Calculated properties

compound, space group, case, method, remark, result, observed
ordered Y3In0.5Al0.5N4, C2/m, -, r²SCAN, -, hole mass (harmonic mean over directions) 0.695 m_e, -
rhombohedral AlLaO3, -, uniaxial [0001] strain of +3%, HSE06+D3(BJ), -, calculated smallest direct gap 5.473 eV, "unstrained AlLaO3 (perovskite, R-3c): band gap = 5.6 eV"
SiC, R-3m, uniaxial [11-20] strain of -1.6%, SevenNet-l3i5 (machine-learned potential), -, volume 11.2 Å³ per atom, unstrained SiC (R3m): volume = 10.33 Å³/atom (diffraction)
Cd2SeTe, P3m1, -, Stillinger-Weber (force field), -, volume 30.7 Å³ per atom, -
Mg3Zn2O5, R-3m, +3.38% shear strain between [1-100] and [11-20], PBEsol, -, energy relative to the unstrained cell 3.542 meV/atom; shear stress 3.561 GPa, -
arsenopyrite (FeAsS), -, biaxially strained by -4.5% in the (100) plane, PBE, doubtful, lattice constant a 5.791 Å; lattice constant b 5.412 Å; lattice constant c 5.498 Å; density 6.716 g/cm³; mean distance to the nearest neighbour 2.180 Å; shortest distance from S to its first shell of neighbours 2.120 Å, "FeAsS (P21/c): a = 5.761, b = 5.684, c = 5.767 Å (single crystal, 298 K, single-crystal X-ray diffraction, on the paper's own axes); unstrained FeAsS (arsenopyrite, P21/c): density = 6.07 g/cm³"
NiSnPF, P4/mmm, -, PBEsol, -, longitudinal speed of sound in a polycrystal 4.574 km/s; transverse speed of sound in a polycrystal 2.199 km/s; elastic Debye temperature 289.5 K, -
Ga3As2Sb, P3m1, sheared by +4.5% between the [11-20] and [1-100] axes, PBEsol, -, mean distance to the nearest neighbour 2.474 Å; shortest distance from Ga to its first shell of neighbours 2.443 Å; longest distance from Ga to its first shell of neighbours 2.643 Å, -